{"formula": "tetragonal NbLi₃O₄", "sg": "I4/mmm", "case": "at 3 gigapascals", "xc": "PET-OMAD-S (machine-learned potential)", "atomic volume [Å³/atom]": 9, "observed": "NbLi3O4 (C2/m) at ambient pressure: volume = 9.39 Å³/atom (20 K, diffraction)"}
{"formula": "rhombohedral Al₆CuPdBa₂", "sg": "R-3m", "xc": "r²SCAN+rVV10+SOC", "atomic volume [Å³/atom]": 23}
{"formula": "monoclinic AlPtF₆", "sg": "C2/m", "xc": "vdW-DF-cx", "atomic volume [Å³/atom]": 12}
{"formula": "trigonal ZnCu₃Sc₂", "sg": "P-3m1", "xc": "hybrid DFT (HSE06)", "atomic volume [Å³/atom]": 16}
{"formula": "orthorhombic Mo₆Ta₂TiZr", "sg": "Amm2", "xc": "DFT (r2SCAN)", "atomic volume [Å³/atom]": 17}
{"formula": "triclinic In₃AlP₂AsSb", "sg": "P1", "xc": "MACE-MPA-0+D3(BJ) (machine-learned potential)", "atomic volume [Å³/atom]": 27}
{"formula": "orthorhombic ZrTa₅", "sg": "Cmmm", "xc": "r²SCAN+SOC", "atomic volume [Å³/atom]": 19}
{"formula": "orthorhombic HHgOF", "sg": "Pnma", "xc": "hybrid DFT (HSE06)", "atomic volume [Å³/atom]": 13, "observed": "HHgOF (P212121): volume = 12.59 Å³/atom (diffraction)"}